DFT results

compound  space group  case  method  remark  result  experiment
HfTiSe4  I41/amd  -  DFT (PBEsol)  -  hole mass (harmonic mean over directions) 0.797 m_e  -
Ga3AlAs4  Cm  Cm-type order, 46% pairs of dissimilar atoms  DFT (PBEsol)  -  volume 23.0 Å³/atom  -
In4Ga3As7  R3m  R3m-type order, 14% pairs of dissimilar atoms  WC  doubtful: it includes the strain energy of another functional's geometry  formation energy -0.24 eV/atom  -
B27 FeB  -  ε_biax = -0.8% in the (001) plane  DFT (PBEsol)  -  density of states within about 0.2 eV of the Fermi level 0.789 states/eV per atom; spin polarisation near the Fermi level -75.35 %; largest spin moment on one atom 1.175 μB; energy relative to the unstrained cell 1.845 meV/atom; mean in-plane stress, positive in tension -4.358 GPa  unstrained FeB (Pnma): ordered moment 1.1 μB (for Fe, 4 K, magnetisation)